Computed values

rhombohedral sodium aluminum hexafluoride (Na3AlF6) in R-3, rhombohedral, NSP calculation
functional: r2SCAN meta-GGA
calculated band gap: 7.82 eV

hexagonal ScAgO2 in P6_3/mmc, hexagonal
functional: HSE06 hybrid DFT
calculated band gap: 3.57 eV
measured: ScAgO2 (R-3m): optical gap = 3.8 eV (powder, diffuse reflectance)

monoclinic Cr2NiSe2S2 in C2/m, monoclinic
functional: HSE06 hybrid DFT
calculated band gap: 1.43 eV

trigonal IrRu2Li in P3m1, trigonal
functional: r2SCAN meta-GGA
calculated band gap: 0.00 eV

KHfF5 in Pnma
functional: r2SCAN meta-GGA
calculated band gap: 8.23 eV

monoclinic In5Na3Si8O24 in C2, monoclinic
functional: HSE06 hybrid DFT
calculated band gap: 2.87 eV

Cs2GeBr4 in Cmcm
functional: HSE06 hybrid DFT
calculated band gap: 1.93 eV

LiBeBN2 in Pmm2
functional: r2SCAN meta-GGA
calculated band gap: 2.32 eV

alpha-LiNH2 in I-4
functional: HSE06 hybrid DFT
calculated band gap: 4.87 eV

monoclinic Sn2HfO4 in P2_1/c, monoclinic
functional: HSE06 hybrid DFT
calculated band gap: 2.67 eV

cubic GaAgTl2F6 in Fm-3m, cubic
functional: HSE06 hybrid DFT
calculated band gap: 4.57 eV

tetragonal ZrMoO10P2 in P4/n, tetragonal
functional: r2SCAN+rVV10
calculated band gap: 2.32 eV